Calculated properties

Na4CaC3N6 (Im-3m) was studied in r²SCAN, where its shear modulus equals 36 GPa and its Young's modulus equals 93 GPa. TlNbO2Br2 (Amm2) was studied in r2SCAN+rVV10, where its shear modulus equals 20 GPa and its Young's modulus equals 54 GPa. Within PBEsol, YScSe2 (R-3m) is found to have a shear modulus of 38 GPa and a Young's modulus of 99 GPa. ZrHf2O (Cc) was studied in r²SCAN, where its shear modulus equals 78 GPa and its Young's modulus equals 200 GPa. Within r2SCAN+rVV10, ordered Mg0.5Cd0.5Te0.75Se0.25 (C2) is found to have a shear modulus of 14 GPa and a Young's modulus of 38 GPa. Within r²SCAN, Nd2Zn6PbGe2 (Amm2) is found to have a shear modulus of 46 GPa and a Young's modulus of 115 GPa. Within r²SCAN, Ru4Zr2ScEr (P4/mmm) is found to have a shear modulus of 78 GPa and a Young's modulus of 203 GPa. Li2Te (P4/nmm) was studied in r²SCAN, where its shear modulus equals 15 GPa and its Young's modulus equals 38 GPa. IrOs11Si12 (P1) was studied in r²SCAN, where its shear modulus equals 66 GPa and its Young's modulus equals 178 GPa. Within PBEsol, ordered YGa0.5Al2.5 (P4/mmm) is found to have a shear modulus of 64 GPa and a Young's modulus of 151 GPa. As measured, Sb2Te3 (R-3m) has a shear modulus of 18 GPa (polycrystal, 300 K, resonant ultrasound) and a Young's modulus of 45 GPa (polycrystal, 300 K, resonant ultrasound). rhombohedral Sb2Te3 (R-3m) was studied in r2SCAN+rVV10, where its shear modulus equals 20 GPa and its Young's modulus equals 50 GPa. Within r²SCAN, AlGaO3 (I-4m2) is found to have a shear modulus of 65 GPa and a Young's modulus of 177 GPa. Within r2SCAN+rVV10, MgSnTe2 (P4/mmm) is found to have a shear modulus of 31 GPa and a Young's modulus of 76 GPa. Sc3Ru4Sn (Im-3m) was studied in PBEsol, where its shear modulus equals 76 GPa and its Young's modulus equals 199 GPa. Within r²SCAN, Bi2Ir5RhTi2Hf4Sb4 (P-4m2) is found to have a shear modulus of 66 GPa and a Young's modulus of 175 GPa. Within r2SCAN+rVV10, Be3Y2B6O15 (Cc) is found to have a shear modulus of 105 GPa and a Young's modulus of 259 GPa. NbNaO2 (P-6m2) was studied in r²SCAN, where its shear modulus equals 103 GPa and its Young's modulus equals 254 GPa. half-Heusler ScPtSb (F-43m) was studied in r²SCAN, where its shear modulus equals 60 GPa and its Young's modulus equals 156 GPa. Within r²SCAN, Ti4C3N (R-3m) is found to have a shear modulus of 211 GPa and a Young's modulus of 502 GPa. Within r²SCAN, ordered Ge0.25Si0.75 (I-42d) is found to have a shear modulus of 66 GPa and a Young's modulus of 160 GPa. Within r²SCAN, InCuPr (P-62m) is found to have a shear modulus of 30 GPa and a Young's modulus of 79 GPa. Ta3TiC4 (Pm-3m) was studied in r²SCAN, where its shear modulus equals 235 GPa and its Young's modulus equals 568 GPa. AlCu5Ni2 (P4/mmm) was studied in r²SCAN, where its shear modulus equals 64 GPa and its Young's modulus equals 170 GPa. Within r²SCAN, Fe2CrB12 (Pnnm) is found to have a shear modulus of 235 GPa and a Young's modulus of 548 GPa. Within r2SCAN+rVV10, Al2MgSiAs4 (I-4) is found to have a shear modulus of 38 GPa and a Young's modulus of 97 GPa. Within r²SCAN, Os3IrB4 (P-6m2) is found to have a shear modulus of 194 GPa and a Young's modulus of 493 GPa. Within PBEsol, PdBa2 (I41/amd) is found to have a shear modulus of 10 GPa and a Young's modulus of 24 GPa. Within r²SCAN, IrRhLa2O6 (C2/m) is found to have a shear modulus of 77 GPa and a Young's modulus of 205 GPa. Within r²SCAN, Nb6MgO16 (Cm) is found to have a shear modulus of 85 GPa and a Young's modulus of 219 GPa. Within r²SCAN, BiLiS2 (Fd-3m) is found to have a shear modulus of 26 GPa and a Young's modulus of 66 GPa. ordered In0.25Al0.75As (R3m) was studied in r2SCAN+rVV10, where its shear modulus equals 40 GPa and its Young's modulus equals 100 GPa. Within r²SCAN, W2TaLiON4 (P-6c2) is found to have a shear modulus of 142 GPa and a Young's modulus of 356 GPa.